Simulation summary

| Crystal | Symmetry | System | Method | Volume per atom [Å³ per atom] | observed |
|---|---|---|---|---|---|
| K$_{2}$NaIrH$_{6}$ (potassium sodium iridium hydride) | Fm$\bar{3}$m, no. 225 | ε$_{biax}$ = +1.6% in the (110) plane | PET-MAD-S 1.6 (machine-learned potential) | 13 | - |
| Zr$_{8}$SnGe$_{3}$ (zirconium tin germanide) | I4mm, no. 107 | - | HSE06 | 21 | - |
| RhB (rhodium boride) | I4$_{1}$md, no. 109 | - | r2SCAN | 10 | - |
| insizwaite (Bi$_{2}$Pt) | - | - | PBEsol | 25 | volume 25.08 Å³/atom (diffraction) |
| CsK$_{2}$O$_{8}$P$_{2}$Sc | P$\bar{3}$m1, no. 164 | - | vdW-DF3-opt1 | 14 | volume 14.72 Å³/atom (293 K, diffraction) |
| Br$_{2}$I$_{2}$Sn | C2/c, no. 15 | under 1.5 GPa pressure | LDA | 33 | - |
| Ca$_{2}$SiTe$_{4}$ | I$\bar{4}$2m, no. 121 | - | SevenNet-0 (machine-learned potential) | 42 | - |
| YGaAl3N5 | Imm2 | - | r2SCAN | 12 | - |